- monoclinic Pd2Ni2Ir4Ge3Si5 [Pm, #6]: DFT-PBEsol N(E) within ~0.4 eV of EF 0.310 states/eV per atom, enthalpy of mixing ΔH_mix from the Pm end members Ir4Ni4Ge3Si5 and Ir4Pd4Ge3Si5 8.643 meV atom⁻¹
- orthorhombic SnGe2Si21 [Cmm2, #35]: DFT (LDA) (remark: doubtful: it includes the strain energy of another functional's geometry) enthalpy of mixing ΔH_mix from the Cmm2 end members GeSi7 and SnSi7 1.744 meV atom⁻¹
- orthorhombic chromium(III) oxychloride (CrOCl) [Pmmn, #59], isolated sheet, 3L: DFT-PBE conduction band minimum below the vacuum level 4.83 eV
- La2CoNi [R3m], (11-20) surface, 6.0 Å film: DFT-PBE (remark: doubtful: the cell's symmetry or starting geometry may have kept it from a lower structure) γ_surf 0.99 J/m^2
- monoclinic CrTi3N4 (010) [C2/m, #12], 7.4 Å thick film: DFT-PBEsol mean nearest-neighbor separation 1.980 Å, film thickness measured between the outermost atomic centers 5.925 Å, closest atom–atom distance 1.888 Å
- orthorhombic Pb4Pt [Ccce, #68]: optB88-vdW (remark: without LO-TO splitting) ω_max(Γ) 102 cm^-1
- orthorhombic zirconium titanate (ZrTiO4) [P21212, #18], (010) surface, 12.8 Å thick film: optB88-vdW conduction band minimum below the vacuum level 4.21 eV
- rhombohedral Ge3Si [R3m, #160], point defect Sb_{Ge} (next to 4 Ge), 1/21 substitution: WC (remark: doubtful: it includes the strain energy of another functional's geometry) substitutional energy 0.96 eV
- rhombohedral antimony telluride (Sb2Te3) [R-3m, #166]: PBE+D3(BJ) cell parameter a 4.275 Å, c-axis lattice parameter 29.85 Å; vs lab value: a = 4.25, c = 30.48 Å (hexagonal)
- rutile germanium dioxide [P42/mnm, #136]: hybrid DFT (HSE06) calculated bandgap energy 3.43 eV; vs lab value: band gap 4.68 eV (rutile, 10 K, optical absorption)
- B2 nickel monoaluminide: DFT-PBE cell parameter a 2.893 Å, theoretical density 5.878 g/cc, mean nearest-neighbor separation 2.505 Å, closest atom–atom distance 2.505 Å; vs lab value: a = 2.865 Å (CsCl type), density 5.9 g/cm³ (B2)
- trigonal In3PAs2 (11-20) [P3m1, #156], 6.5 Å thick film: DFT-PBE ionisation energy 5.02 eV
- hexagonal PtRu5 [P-6m2, #187], neutral point defect V_{Ru} (site 3 of 3), biaxially strained by +1.5% in the (0001) plane, cell of 24 atoms: DFT-PBE N(E) within ~0.4 eV of EF 1.164 states/eV per atom
- dimanganese arsenide (Mn2As), film, in (100) orientation,, around 7 angstroms thick, outermost manganese swapped out for copper: DFT-PBE calculated bandgap energy 0.00 eV
- WC-type vanadium nitride (11-20) [P-6m2, #187], 9.5 Å thick film: WC E_vac − EF 3.85 eV; vs lab value: VN (Fm-3m): work function 3.56 eV
- stishovite (SiO2) [P42/mnm], (001) surface, 4.0 Å film: DFT-PBE conduction band minimum below the vacuum level 5.08 eV; vs lab value: SiO2 (amorphous): electron affinity 0.9 eV (298 K)